Simulation summary

GGA-PBE run on NiPtGeSi (Pm), -2% equibiaxial strain in (010) finished: unit-cell edge length a = 5.326 Å, lattice parameter b = 3.659 Å, lattice constant c = 5.890 Å, crystallographic density D_x = 10.26 g/cm3, average distance from each atom to its closest neighbor = 2.367 Å, minimum first-shell coordination distance d_min of Ni = 2.276 Å
HSE run on ordered Ge₀.₅Si₀.₅S₂ (I-4), ε_[110] = +2.4%, uniaxial finished: computed minimum vertical band gap = 3.696 eV
PET-OMAD-S (machine-learned potential) run on Ge3Si3N8 (P-6), +2% biaxial strain in the (0001) plane finished: softest optical mode frequency at q = 0 (negative if unstable) = 133.9 cm^-1
PBE+D3(BJ) run on Ga2S2Se (P-3m1) finished: mean atomic volume = 22.7 Å3/atom
GGA-PBE run on magnesia (MgO) (Fm-3m), 6 GPa finished: harmonic average of the effective mass of holes over crystal directions = 0.864 m_0
r²SCAN run on Ni₃Li₄O₃F₄ (I4/mmm) finished: magnetic moment per atom = 0.00 μB/atom
SCAN run on α-tin finished: mean atomic volume = 34.9 Å3/atom; vs expt.: volume 34.19 Å³/atom (diffraction)
PET-OMat-S (machine-learned potential) run on VNbTiHfN₄ (P2/m) finished: heat of formation = -1.37 eV/atom
GGA-PBE run on Fe2CoNi5 (Pmmm), -2.4% biaxial strain in the (100) plane finished: electronic density of states near the Fermi level (within about 0.2 eV) = 0.666 states/eV per atom, spin polarisation near the Fermi level = -55.47 %, largest atomic spin magnetic moment = 2.755 μ_B
GGA-PBEsol run on NbZrPb₂O₆ (P4/mmm), ε_[100] = +2.4%, uniaxial finished: computed band gap = 0.00 eV
GGA-PBE run on PdCo (R-3m) finished: mean atomic volume = 13.5 Å3/atom
GGA-PBEsol run on lead sesquioxide (Pb₂O₃) (Cmcm), ε_[100] = +2%, uniaxial finished: computed band gap = 0.81 eV
GGA-PBEsol run on ordered ZrS₁.₅Se₀.₅, nanosheet, same cell size and shape as Sn₂S₃Se finished: electron affinity χ = 5.32 eV
GGA-PBE run on VMn2Hf (Fm-3m) finished: electronic density of states near the Fermi level (within about 0.2 eV) = 0.712 states/eV per atom, mean Fermi speed = 3.770 10⁵ m/s, spin polarisation near the Fermi level = -25.56 %, largest atomic spin magnetic moment = 0.518 μ_B
HSE06@PBE run on Zr₂GeSiO₈ (I-4), ε_[100] = +0.8%, uniaxial finished: computed band gap = 5.97 eV
HSE06@PBE run on AuInS₃ (C2/c), +2.4% equibiaxial strain in (100) finished: computed minimum vertical band gap = 1.373 eV